DFT (PBEsol) gives As1 B3 In1 P1 Sb2 [I212121] a volume per atom of 18.4 Å3/atom. DFT (PBEsol) predicts that Ge1 Pb4 Si7 [P3m1] has a volume per atom of 25.5 Å3/atom. DFT-LDA gives In4 Se4 Sn1 [Pa-3] a volume per atom of 27.9 Å3/atom. SevenNet-0 (machine-learned potential) gives Co1 Ni2 Pt1 Si4 [I4mm] (ordered I4mm structure with 20% unlike-atom pairs) (remark: doubtful: it relaxed to a cell whose proportions differ from the given one's by over 8%) a volume per atom of 12.4 Å3/atom. DFT (r2SCAN) predicts that Co2 N1 Zr8 [C2/m] (-2.4% [010] uniaxial strain) has a volume per atom of 18.7 Å3/atom. PET-OMat-S (machine-learned potential) gives Hf5Se4 [I4/m] a volume per atom of 21.3 Å3/atom. rVV10 predicts that C6H11NO2 [P-1] (+1% [010] uniaxial strain) has a volume per atom of 7.7 Å3/atom. When unstrained C6H11NO2 (P-1) is measured, the volume is 8.07 Å³/atom (293 K, diffraction). DFT (PBEsol) predicts that Hf1 O2 Ti1 Zr2 [Cm] has a volume per atom of 14.6 Å3/atom. MACE-MPA-0 (machine-learned potential) gives LiIr2CuO6 [R3] a volume per atom of 10.3 Å3/atom. SevenNet-l3i5+D3(BJ) (machine-learned potential) gives MgCd4Te5 [R3m] a volume per atom of 34.4 Å3/atom. PBE+U gives Cr15 Fe2 Gd2 [R-3m] a volume per atom of 13.7 Å3/atom. PET-MAD-S 1.6 (machine-learned potential) predicts that Ag1 Al1 Br3 F1 [P1] has a volume per atom of 30.6 Å3/atom. MACE-MPA-0 (machine-learned potential) gives Br3 Cs1 Ni1 [P63/mmc] a volume per atom of 33.1 Å3/atom. When it is measured, the volume is 29.66 Å³/atom (100 K, diffraction). DFT (PBEsol) gives CaTiPb2O6 [F-43m] a volume per atom of 13.2 Å3/atom. MACE-MPA-0 (machine-learned potential) gives Hf1 In3 Sc3 Se8 [R-3m] a volume per atom of 27.2 Å3/atom. PET-OMat-S (machine-learned potential) predicts that Cd1 Pb3 S4 [P-43m] has a volume per atom of 33.7 Å3/atom.